We ran PBEsol on Ta2WCo9 [No. 160] (+1.5% uniaxial strain along [0001]) and found that its volume is 11.5 Å³ per atom. We ran r2SCAN on Au5Pd3Sn8 [No. 164] (+1.5% biaxial strain in the (0001) plane) and found that its volume is 22.1 Å³ per atom. We ran SevenNet-0 (machine-learned potential) on W2Mo2Ge3Si5 [No. 6] and found that its volume is 14.3 Å³ per atom. We ran PET-MAD-S 1.6 (machine-learned potential) on rock-salt tin(II) telluride [No. 225] and found that its volume is 32.6 Å³ per atom. As measured, SnTe (Fm-3m) has a volume of 31.11 Å³/atom (diffraction). When Cd8S5Se3 [Pm] (+0.5% uniaxial strain along [001]) is calculated with Stillinger-Weber (force field), the volume is 25.9 Å³ per atom. We ran PBE+D3(BJ) on WMoSe4 [No. 6] and found that its volume is 20.2 Å³ per atom. We ran PBEsol on BaPb2As2O8 [No. 1] (+2% biaxial strain in the (010) plane) and found that its volume is 15.5 Å³ per atom. We ran PBE on SrMg2 [No. 227] and found that its volume is 31.4 Å³ per atom. In experiments on SrMg2 (P63/mmc), the volume is 31.40 Å³/atom (diffraction).